DFT results

1. YHBrI (P-3m1, No. 164): SevenNet-0+D3(BJ) (machine-learned potential) (remark: without LO-TO splitting) highest-frequency Γ mode without LO–TO splitting 973 1/cm
2. Mg2Ni3In3 (P63/mcm, No. 193): mBEEF electronic density of states near the Fermi level (within about 0.4 eV) 0.367 states/eV per atom
3. MgSc4Al5 (P4/mmm), (110) surface, 8.9 Å film: HSE06 electronic density of states near the Fermi level (within about 0.2 eV) 0.507 states/eV per atom
4. NbW3Se7Te (P3m1, No. 156), sulfur substitutional on selenium (S_Se) (site 4 of 7), site fraction 1/21: HSE06+D3(BJ) (remark: doubtful: it includes the strain energy of another functional's geometry) substitution energy -0.55 eV
5. Ni6In2C (Fm-3m, No. 225), neutral missing carbon atom (v_C), 36-atom cell, chemical potentials of the pure elements: r2SCAN E_f 0.53 eV
6. Rh3Co2Ru2Ti (Pmm2): r2SCAN magnetic moment 0.54 μB/atom
7. V2Fe4Ni5Pt (I4mm, No. 107): r2SCAN magnetic moment 1.14 μB/atom
8. Sr2Ir2CuSi3 (Amm2, No. 38), neutral antisite silicon on the copper sublattice (Si_Cu), 32 atoms/cell: PBEsol electronic density of states near the Fermi level (within about 0.4 eV) 0.386 states/eV per atom
9. Rb2NaInI4 (P2/m, No. 10), sulfur substitutional on iodine (S_I) (next to 2 In, 1 Na and 3 Rb), site fraction 1/16: HSE06 a-axis length 8.665 Å, lattice parameter b 4.978 Å, c 8.642 Å, average bond length at the dopant site (6 nearest neighbors) 3.216 Å, volume change per atom -2.930 %
10. Ag3NbS2Se2 (Cmm2), Sb substituting for Nb, 1 in 4: TASK calculated largest eigenvalue gap in the neighborhood of the Fermi level 1.678 eV, calculated highest occupied to lowest unoccupied eigenvalue gap 1.678 eV
11. BaPdI4O12 (P1, No. 1), fluorine substitutional on oxygen (F_O) (site 4 of 12), 4.17% F doping: WC calculated highest occupied to lowest unoccupied eigenvalue gap 0.412 eV
12. MgTiN2 (R-3m, No. 166): r2SCAN heat of formation -1.57 eV/atom
13. Sc2Cu2Sn (1 0 1) surface (P4/mbm, No. 127), 4.7 Å slab: HSE06 calculated VBM–CBM gap 0.00 eV
14. SnGe5Si8 (R3m, No. 160), neutral missing germanium atom (v_Ge) (site 3 of 5), 42-atom cell, chemical potentials of the pure elements: PBEsol (remark: doubtful: a label or description may not fit the structure that was computed) E_f 0.79 eV
15. Mg6GaAl (P4/mmm, No. 123), germanium substitutional on aluminum (Ge_Al), site fraction 1/4: HSE06 substitution energy -0.37 eV
16. Cd2InSbO6 (R3, No. 146): HSE06 calculated largest eigenvalue gap in the neighborhood of the Fermi level 2.403 eV, calculated highest occupied to lowest unoccupied eigenvalue gap 2.403 eV
17. NiV2F12 (P-1, No. 2), atomically thin sheet, 2-layer slab: rVV10 magnetic moment 0.13 μB/atom
18. Pb4SSe3 (Imm2, No. 44), neutral missing selenium atom (v_Se) (site 1 of 2), 32-atom cell, chemical potentials of the pure elements: LDA (remark: doubtful: it includes the strain energy of another functional's geometry) E_f 2.37 eV
19. YZnGe (P63/mmc, No. 194): HSE06 electronic density of states near the Fermi level (within about 0.4 eV) 0.173 states/eV per atom
20. Cs3MgH5 (I4/mcm, No. 140): PBEsol a-axis length 8.152 Å, c 12.59 Å [expt.: a = 8.402, c = 12.695 Å (diffraction)]
21. D022 NbAl3, gold substitutional on niobium (Au_Nb), site fraction 1/9: r2SCAN substitution energy 2.48 eV
22. NbNi2Al (1 1 0) surface (P4/mmm, No. 123), 9.8 Å slab: optB88-vdW (remark: doubtful: it includes the strain energy of another functional's geometry) specific surface energy 2.15 J/m^2
23. Ag5Al (10-10) surface (P-62m, No. 189), 8.6 Å slab: PBEsol (remark: doubtful) electronic density of states near the Fermi level (within about 0.2 eV) 0.379 states/eV per atom
24. Mg7PdC4 (Fd-3m, No. 227), two widely spaced dopants: HSE06 (remark: doubtful: it includes the strain energy of another functional's geometry) defect–defect interaction energy (negative if attractive) -0.973 eV